At the DFT (r2SCAN) level, Sr2Pt3AuGa4 (#115) shows a volume per atom of 20.2 A^3/atom.
According to MACE-MPA-0 (machine-learned potential), ordered GaP0.5As0.375Sb0.125 (#156) has a volume per atom of 23.0 A^3/atom.
At the CAM-B3LYP+SOC level, SrPbCr2O8 (I-4m2) shows a volume per atom of 15.7 A^3/atom.
According to PET-MAD-S 1.6 (machine-learned potential), NaLiGeTeO6 (R3) (-1% biaxial strain in the (0001) plane) has a volume per atom of 11.4 A^3/atom.
At the DFT (r2SCAN) level, Ge3Si4C3 (R3m) (at 3 GPa) shows a volume per atom of 14.6 A^3/atom.
At the DFT (r2SCAN) level, CuAu5In2 (#25) (-2% biaxial strain parallel to (010)) shows a volume per atom of 17.8 A^3/atom.
At the DFT (r2SCAN) level, Hg2CdO3 (#36) shows a volume per atom of 17.3 A^3/atom.
At the DFT (PBEsol) level, PdNi3GeSi3 (#146) (+2% [11-20] uniaxial strain) shows a volume per atom of 12.3 A^3/atom.
At the rev-vdW-DF2 level, ordered Ac2Si0.5Ge0.5I2 (#10) shows a volume per atom of 40.7 A^3/atom.
According to SCAN0, Rb2CaMgSb2 (#115) has a volume per atom of 37.0 A^3/atom.
At the PET-OMat-S (machine-learned potential) level, MgFePd6 (I4mm) shows a volume per atom of 15.2 A^3/atom.
At the PET-MAD-S 1.6 (machine-learned potential) level, coesite (silicon(IV) oxide) (#15) (+0.8% biaxial strain parallel to (010)) shows a volume per atom of 11.6 A^3/atom. As measured, unstrained SiO2 (C2/c) has a volume of 11.38 Å³/atom (diffraction).
According to DFT (LDA), Pb3WO6 (#225) (at p = 3 GPa) has a volume per atom of 14.9 A^3/atom.
At the PBEsol+U level, GdNi4In (#216) shows a volume per atom of 14.1 A^3/atom.
According to HISS+SOC, rubidium(I) oxide (Rb2O) (#166) (remark: doubtful: it relaxed to a cell whose proportions differ from the given one's by over 8%) has a volume per atom of 30.4 A^3/atom. In experiments on Rb2O (Fm-3m), the volume is 25.52 Å³/atom (diffraction).
According to r²SCAN+D3(BJ), zinc gallium sulfide (ZnGa2S4) (#164) has a volume per atom of 20.2 A^3/atom.